First-principles data

| formula | space group | system | method | remark | result | lab value |
|---|---|---|---|---|---|---|
| Cs2Mg2Si2O7 | P-31m | - | r2SCAN | - | mean atomic volume 12.9 Å³/atom | - |
| Pb5ZnSe2Te4 | P3m1 | - | r2SCAN+SOC | - | mean atomic volume 40.3 Å³/atom | - |
| delafossite CuFeO2 | - | - | r2SCAN | - | lowest ω_opt(Γ) (< 0 if imaginary) 127.1 cm^-1 | - |
| In2Ga2S3Se | R3m | (0001) plane strained biaxially by +1% | rVV10 | - | strain energy per atom 1.443 meV atom⁻¹; average in-plane normal stress (+ tensile, − compressive) 0.879 GPa | - |
| anatase TiO2 | - | (100) plane strained biaxially by +2% | rigid-ion Morse (force field) | - | strain energy per atom 7.624 meV atom⁻¹; average in-plane normal stress (+ tensile, − compressive) 5.034 GPa | - |
| WPtCu | P4/nmm | (110) plane strained biaxially by +2% | PBEsol | - | lowest ω_opt(Γ) (< 0 if imaginary) 51.96 cm^-1 | - |
| CdZnGeSe4 | I-4 | - | optB88-vdW | - | electron band mass 0.12 m₀ | - |
| Sr3Bi2 | R-3 | - | PET-OMat-S (machine-learned potential) | - | E_f -0.89 eV atom⁻¹ | - |
| SrScSb | P4/nmm | - | vdW-DF-cx | - | mean density of states in a window of roughly ±0.2 eV centred on EF 1.266 states/eV per atom | - |
| Cs2GeCl2I2 | I4/mmm | - | LDA | - | theoretical band gap 1.59 eV | - |
| Rb2NaMgF6 | Fm-3m | - | vdW-DF-cx | - | bulk modulus B0 38 GPa | - |
| Sb4Se4BrCl3 | P3m1 | -3.6% uniaxial strain along [1-100], other dimensions held | r2SCAN+D3(BJ) | without LO-TO splitting | highest-frequency Γ mode without LO–TO splitting 232 cm^-1 | - |
| Hf2ZrNbN4 | Pmmm | - | PBEsol | - | E_f -1.72 eV atom⁻¹ | - |
| Zr2TaRu6In3 | Cmmm | - | r2SCAN | - | mass density 10.98 g/cm3; mean nearest-neighbor separation 2.744 Å; unit-cell edge length a 4.554 Å; unit-cell parameter b 13.67 Å; c-axis lattice parameter 6.390 Å; mean Ta–neighbor distance (8 nearest neighbors) 2.733 Å | - |
| PbHg4Se4Te | I-4m2 | on the lattice of CdHg4Se4Te | HISS | - | theoretical Eg^dir 0.854 eV | - |
| Ga3AlSeTe3S2 | Cm | - | r2SCAN | - | E_f -0.59 eV atom⁻¹ | - |
| PbCr2O6 | P-31m | - | PBEsol+U+SOC | - | mean density of states in a window of roughly ±0.2 eV centred on EF 0.481 states/eV per atom; largest local magnetic moment (spin contribution) 1.858 μ_B; maximum absolute site-resolved orbital moment m_orb 0.037 μ_B | - |
| MgCd2S2Se | Imm2 | at p = 1 GPa | HSE06 | - | theoretical band gap 2.45 eV | - |
| TaPd2Ni | P4/mmm | (001) plane strained biaxially by -2.4% | vdW-DF2 | without LO-TO splitting | highest-frequency Γ mode without LO–TO splitting 214 cm^-1 | - |
| Hf2ZrTi3N6 | C2/m | uniaxial [100] strain of -0.8% | PBEsol | - | lowest ω_opt(Γ) (< 0 if imaginary) 105.2 cm^-1 | - |
| SnPtS4 | P-3m1 | uniaxial [1-100] strain of +1.5% | r2SCAN+D3(BJ) | - | theoretical Eg^dir 1.625 eV | - |
| Ca2AlSn3Ge4 | Cm | - | r2SCAN | - | mean atomic volume 25.2 Å³/atom | - |
| Sr3Mn2O8 | R-3m | - | r2SCAN+rVV10 | - | electron band mass 1.66 m₀ | - |
| CuFe2IO6 | R3 | - | PBEsol | without LO-TO splitting | highest-frequency Γ mode without LO–TO splitting 566 cm^-1 | - |
| As2S3 | C2/m | - | r2SCAN+D3(BJ) | - | mean atomic volume 21.6 Å³/atom | As2S3 (P21/c): volume 23.14 Å³/atom (diffraction) |
| MnOsAl | P4/nmm | - | WC | - | theoretical band gap 0.00 eV | - |
| GaAl3AsSb3 | R3m | +3% strain along [1-100], no Poisson relaxation | PBEsol0 | - | theoretical Eg^dir 1.229 eV | - |
| TaRuCu | I4mm | - | r2SCAN | - | mean density of states in a window of roughly ±0.2 eV centred on EF 0.516 states/eV per atom; ⟨vF⟩ 1.796 10⁵ m/s; direction-averaged ωp 2.269 eV; Drude ħω_p (ab-plane component) 2.248 eV; c-axis Drude plasma frequency 2.311 eV; ⟨ρλ⟩ (orientational average) 43.26 10⁻¹⁶ Ω m² | - |
| Sc2FeAuC | P4/mmm | at 4 GPa | PBEsol+DMFT | - | largest local d moment surviving at long times in the paramagnet 0.408 μ_B; max. instantaneous d moment 1.799 μ_B; effective mass enhancement 1.339 | - |
| SrCaAgP | F-43m | - | r2SCAN | - | E_f -0.72 eV atom⁻¹ | - |
| AlSb | P63/mmc | (0001) plane strained biaxially by -2% | PBEsol | - | mean density of states in a window of roughly ±0.2 eV centred on EF 0.395 states/eV per atom; ⟨vF⟩ 7.649 10⁵ m/s; average in-plane normal stress (+ tensile, − compressive) -1.342 GPa | - |
| Y6Al2CrN3 | C2/m | - | PBEsol | not the ground state | Voigt-Reuss-Hill Poisson ratio ν_VRH 0.253; vL (polycrystal) 5.501 km/s; transverse wave speed cT in a polycrystalline solid 3.163 km/s; θD from elastic constants 389.1 K | - |